{"compound": "rhombohedral InGaNAs", "space_group": "R3m", "method": "DFT-PBEsol", "volume per atom [A^3/atom]": 18.8}
{"compound": "monoclinic Hf₂TiCrN₄", "space_group": "P2/m", "method": "DFT-PBE", "volume per atom [A^3/atom]": 10.5}
{"compound": "trigonal InGa₃SeS₃", "space_group": "P3m1", "system": "uniaxial [0001] strain of -1%", "method": "PET-OMAD-S+D3(BJ) (machine-learned potential)", "volume per atom [A^3/atom]": 21.8}
{"compound": "tetragonal Sr₂SnNbO₆", "space_group": "P4/mmm", "method": "DFT-PBEsol", "volume per atom [A^3/atom]": 13.4}
{"compound": "In3GaSe3S", "space_group": "P3m1", "system": "-1.2% biaxial strain in the (0001) plane", "method": "r²SCAN+rVV10", "volume per atom [A^3/atom]": 27.0}
{"compound": "AgCuAl3", "space_group": "R3m", "method": "EAM (force field)", "volume per atom [A^3/atom]": 15.8}
{"compound": "monoclinic SnSi₂O₆", "space_group": "C2", "system": "(001)-plane biaxial strain: -1.6%", "method": "vdW-DF-cx", "volume per atom [A^3/atom]": 13.1}
{"compound": "tetragonal Al₂NP", "space_group": "P4̄m2", "method": "PET-MAD-S 1.6 (machine-learned potential)", "volume per atom [A^3/atom]": 14.7}
{"compound": "InGaP2", "space_group": "P3m1", "system": "P3m1 order with 12% unlike pairs", "method": "DFT (LDA)", "volume per atom [A^3/atom]": 22.1}
{"compound": "orthorhombic Au₃CuSn₄", "space_group": "Pmma", "system": "uniaxial [001] strain of +1%", "method": "SevenNet-0 (machine-learned potential)", "volume per atom [A^3/atom]": 22.8}
{"compound": "rhombohedral Al₄P₂AsSb", "space_group": "R3m", "method": "r²SCAN+SOC", "volume per atom [A^3/atom]": 23.2}
{"compound": "orthorhombic ScCuOTe", "space_group": "Pmm2", "system": "(001)-plane biaxial strain: +3%", "method": "DFT-PBEsol", "volume per atom [A^3/atom]": 18.2}
{"compound": "rhombohedral Nd₂Fe₁₅Co₂", "space_group": "R3̄m", "method": "DFT-PBE", "volume per atom [A^3/atom]": 13.8}
{"compound": "monoclinic Ga₇AlP₃As₅", "space_group": "Pm", "system": "(001)-plane biaxial strain: -2%", "method": "DFT-PBEsol", "volume per atom [A^3/atom]": 21.0}
{"compound": "AgCrSeTe", "space_group": "R3m", "system": "-1.5% biaxial strain in the (0001) plane", "method": "DFT (LDA)", "volume per atom [A^3/atom]": 21.6}
{"compound": "B2 ScAg", "space_group": "Pm3̄m", "method": "AM05", "volume per atom [A^3/atom]": 19.4, "experiment": "volume = 19.86 Å³/atom (diffraction)"}
{"compound": "Cu3In5Sn3Sb", "space_group": "Amm2", "method": "PET-OMat-S (machine-learned potential)", "volume per atom [A^3/atom]": 24.7}
{"compound": "tetragonal ScAg₂", "space_group": "I4/mmm", "method": "PET-OMAD-S (machine-learned potential)", "volume per atom [A^3/atom]": 18.0}
{"compound": "triclinic CsTlAs₂F₁₂", "space_group": "P1̄", "system": "(001)-plane biaxial strain: -1.2%", "method": "DFT-PBE", "volume per atom [A^3/atom]": 17.6}
{"compound": "monoclinic Ba₂LaTaO₆", "space_group": "C2/m", "method": "PET-MAD-S 1.6 (machine-learned potential)", "volume per atom [A^3/atom]": 16.2}
{"compound": "zinc-blende AlN", "system": "(001)-plane biaxial strain: -0.8%", "method": "DFT (r2SCAN)", "volume per atom [A^3/atom]": 10.3, "experiment": "unstrained AlN (P63mc): volume = 10.43 Å³/atom (diffraction)"}
{"compound": "monoclinic Pb₃Hf₂TiO₉", "space_group": "Pm", "method": "DFT-PBEsol", "volume per atom [A^3/atom]": 13.6}
{"compound": "L21 VMn₂Si", "method": "MACE-MPA-0 (machine-learned potential)", "volume per atom [A^3/atom]": 11.5}
{"compound": "monoclinic Al₄N₃F₃", "space_group": "C2", "method": "DFT (r2SCAN)", "volume per atom [A^3/atom]": 9.6}